First-principles data

compound, symmetry, case, functional, remark, atomic volume [Å^3/atom], measured
monoclinic Cu2HfSSe2, C2/m, -1.2% uniaxial deformation along [010], MACE-MPA-0 (machine-learned potential), -, 20.7, -
monoclinic BrCdClFK, Cm, -, PBEsol, -, 25.9, -
hexagonal lanthanum copper zirconium sulfide La3CuZrS7, P63, biaxially strained by +2.4% in the (10-10) plane, PBEsol, -, 23.3, -
rhombohedral sodium magnesium tin chloride Na2MgSnCl6, R3, -, PBEsol, -, 24.8, -
rhombohedral titanium niobium carbide TiNb3C3, R3m, -, PET-MAD-S 1.6 (machine-learned potential), -, 12.4, -
Mg2AsN3, Cmc21, -, PET-OMat-S (machine-learned potential), -, 12.4, -
orthorhombic Mn-Zn compound Mn5Zn, Cmmm, -, PBEsol, -, 11.1, -
NiFe6Ge6, Immm, -, r2SCAN, -, 13.5, -
Sr3Bi2S4Te2, R-3m, -, SevenNet-l3i5+D3(BJ) (machine-learned potential), -, 28.7, -
trigonal barium iron platinum oxide BaFePtO6, P-31c, "AFM, alternating (0001) planes", r2SCAN, -, 14.4, -
monoclinic SSe4Sn5, C2/m, pressure: 3 GPa, TM, -, 24.6, -
V12Cr2SiGe, Fm-3, -, r2SCAN, -, 12.9, -
triclinic C14H14Cl2HgN2O, P-1, -, rVV10, doubtful: the cell isn't fully relaxed, 10.8, "volume 11.55 Å³/atom (293 K, diffraction)"
IrCu4Al5, C2/m, -, HSE06, -, 14.2, -
cristobalite-type GeO2, P41212, biaxially strained by +0.8% in the (100) plane, PBEsol, -, 15.1, unstrained GeO2 (P42/mnm): volume 9.26 Å³/atom (diffraction)
C6Br6, P21/c, -1.5% biaxial strain in the (100) plane, rVV10, -, 20.2, -
Cr3Si-type Nb3Pt, -, -, r2SCAN-L, -, 17.4, volume 16.96 Å³/atom (diffraction)
Ga7Sb3As4, R3m, -, r2SCAN, -, 25.3, -
MnFePtNi5, P4/mmm, -, PBEsol, -, 11.4, -
WMoCr2C2, Pm, -, r2SCAN, -, 11.1, -
tetragonal Sc-Ni-Ga compound ScNiGa5, P4/mmm, -, r2SCAN, -, 16.0, -
tetragonal Al4As4InSb, I-4m2, pressure: 4 GPa, r2SCAN, -, 23.9, -
tetragonal Cr-Pt-Cu compound CrPt6Cu, P4/mmm, "67% unlike-species pairs, P4/mmm ordering", PBEsol, -, 14.2, -
rhombohedral Au-Ag-Sn compound Au2AgSn4, R-3m, -, PET-OMAD-S (machine-learned potential), -, 23.4, -